1. MgNiCo3O8 in R-3m, No. 166, at T = 300 K: r2SCAN+U ω at 50% κph accumulation (100 nm grains) 119 cm⁻¹, ω at 90% κph accumulation (100 nm grains) 290 cm⁻¹
2. NiSi64 in P-43m, electrons: r2SCAN + SOC (remark: The undoped crystal's own electrons and holes change the coefficient by 10 μV/K or more up to 10¹⁸ per cm³ at 600 K and up to 10¹⁹ at 900 K, and the second set's often at heavier doping and lower temperature too. Those values hang on the gap, and on giving electrons and holes the same relaxation time. HSE06 gives these bands a gap of 0.98 eV) Seebeck coefficient α for a doping density of 1e+18/cm³ at 600 K -403 uV/K, Seebeck coefficient α for a doping density of 1e+19/cm³ at 600 K -328 uV/K, Seebeck coefficient α for a doping density of 1e+20/cm³ at 600 K -168 uV/K, Seebeck coefficient α for a doping density of 1e+21/cm³ at 600 K -70 uV/K
3. Ca5ZnO6 in C2/m, No. 12: DFT-r2SCAN volume 13.1 Å³ per atom
4. InSe (indium monoselenide) in C2/m, No. 12, at T = 300 K: r2SCAN+rVV10 size of cubic forces relative to harmonic forces in per cent for classical thermal motion 19, 4ph percentage of the scattering rate of heat-carrying modes 13, percentage contribution of tunneling to thermal conductivity 2
5. La4SiO8 in Pnma, No. 62: DFT-r2SCAN one-dimensional rms displacement of La atoms at 298 K 0.073 Å, one-dimensional rms displacement of Si atoms at 298 K 0.072 Å, one-dimensional rms displacement of O atoms at 298 K 0.094 Å
6. Y3Sc2Cu3 in Immm, No. 71: DFT-r2SCAN resistivity ρ at 300 K 53.0 μΩ·cm
7. PbFCl-type barium hydride chloride: DFT-r2SCAN vib. free energy (50 K) 62 meV per atom, vib. free energy (100 K) 58 meV per atom, vib. free energy (200 K) 40 meV per atom, vib. free energy (298 K) 14 meV per atom, vib. free energy (600 K) -103 meV per atom, vib. free energy (1000 K) -312 meV per atom
8. BaPr2MnS5 in I4/mcm, No. 140: DFT-r2SCAN root-mean-square displacement of barium along the c axis at 298 K 0.122 Å, rms vibrational amplitude of barium in a direction perpendicular to c at 298 K 0.111 Å, root-mean-square displacement of praseodymium along the c axis at 298 K 0.094 Å, rms vibrational amplitude of praseodymium in a direction perpendicular to c at 298 K 0.085 Å, root-mean-square displacement of manganese along the c axis at 298 K 0.079 Å, rms vibrational amplitude of manganese in a direction perpendicular to c at 298 K 0.101 Å
9. MgBe2S3 in Cc, No. 9: DFT-HSE06 high-frequency dielectric constant 4.52, refraction index 2.13, birefringence magnitude 0.006, normal-incidence reflectivity from ε∞ 0.130, electronic polarizability 13.0 Å³ per formula unit
10. ZrNiGe in Pnma, No. 62, holes in the valence band: HSE06 + SOC Seebeck coefficient α for a doping density of 1e+18/cm³ at 900 K -37 uV/K, Seebeck coefficient α for a doping density of 1e+19/cm³ at 900 K -37 uV/K, Seebeck coefficient α for a doping density of 1e+20/cm³ at 900 K -29 uV/K, Seebeck coefficient α for a doping density of 1e+21/cm³ at 900 K 34 uV/K
11. Ca2NiIrO6 in P2_1/c, No. 14: r2SCAN+U and HSE06 frequency of the highest polar LO mode 735 cm⁻¹
12. Ca2TaN3 in Cmc2_1, No. 36: DFT-r2SCAN (remark: signs depend on the cell's orientation) electro-optic tensor element r23 -1.25 pm/V, electro-optic tensor element r42 -1.21 pm/V, electro-optic tensor element r33 0.84 pm/V, electro-optic tensor element r13 -0.70 pm/V, electro-optic tensor element r51 -0.33 pm/V
13. TaVO4 in P21/c, at 600 K: r2SCAN+U ω at 50% κph accumulation (100 nm grains) 100 cm⁻¹, ω at 90% κph accumulation (100 nm grains) 290 cm⁻¹
14. GaP (gallium phosphide) in P4_2/mnm, No. 136: DFT-r2SCAN (remark: without LO-TO splitting) top zone-centre optical mode 399 cm⁻¹; vs experimental value: GaP (zinc blende, F-43m): highest zone-centre phonon 367.3 cm⁻¹ (300 K, Raman scattering)
15. Ti5O9 in P1, No. 1: DFT-HSE06 high-frequency dielectric constant 6.53, refraction index 2.56, birefringence magnitude 0.315, normal-incidence reflectivity from ε∞ 0.191, electronic polarizability 23.2 Å³ per formula unit
16. InTe in R-3m: r2SCAN+rVV10 calculated direct gap Eg^dir 0.70 eV, calculated energy gap including spin-orbit interaction 0.51 eV; vs experimental value: InTe (tetragonal TlSe-type, I4/mcm): band gap 0.4 eV (77 K, scanning tunnelling spectroscopy)
17. MnAl2TiO6 in R3, No. 146: r2SCAN+U and HSE06 max. thickness-shear k² 3.7 %, highest transverse thin-film piezoelectric coefficient e31,f 1.17 C/m², energy harvesting figure of merit in the optimum orientation 10.2 GPa
18. BiS2 in P21, holes: r2SCAN + SOC (remark: The undoped crystal's own electrons and holes change the coefficient by 10 μV/K or more up to 10¹⁸ per cm³ at 600 K and up to 10¹⁹ at 900 K, and the second set's often at heavier doping and lower temperature too. Those values, of which some even have their sign reversed, hang on the gap, and on giving electrons and holes the same relaxation time. r2SCAN usually makes a gap too narrow. HSE06 gives these bands a gap of 0.96 eV) Seebeck coefficient α for a doping density of 1e+18/cm³ at 900 K -49 uV/K, Seebeck coefficient α for a doping density of 1e+19/cm³ at 900 K 436 uV/K, Seebeck coefficient α for a doping density of 1e+20/cm³ at 900 K 342 uV/K, Seebeck coefficient α for a doping density of 1e+21/cm³ at 900 K 151 uV/K
19. PrZn3P3 in P6_3/mmc, No. 194: DFT-r2SCAN (remark: has imaginary modes; without LO-TO splitting) top zone-centre optical mode 351 cm⁻¹
20. B2 RhGa in Pm-3m: HSE06 + SOC thermoelectric power of the undoped crystal at 300 K with density-of-states scattering 8 uV/K, thermoelectric power of the undoped crystal at 600 K with density-of-states scattering 15 uV/K, thermoelectric power of the undoped crystal at 900 K with density-of-states scattering 21 uV/K
21. Y3AgGeS7 in P6_3, No. 173, at T = 600 K: DFT-r2SCAN size of cubic forces relative to harmonic forces in per cent for classical thermal motion 24, 4ph percentage of the scattering rate of heat-carrying modes 17, percentage contribution of tunneling to thermal conductivity 39
22. Zn4MnSe5 in R3m, at 300 K: DFT-r2SCAN size of cubic forces relative to harmonic forces in per cent for classical thermal motion 22, 4ph percentage of the scattering rate of heat-carrying modes 18, percentage contribution of tunneling to thermal conductivity 2
23. Zn2TeSe in P-4m2: HSE06 + SOC Seebeck coefficient S of the undoped material at 900 K -571 uV/K
24. Ba2MoO3F4 in Cc, No. 9: DFT-r2SCAN C44 27.7 GPa, C55 29.4 GPa, C66 33.2 GPa, C15 -12.9 GPa, C25 0.4 GPa, C35 -5.2 GPa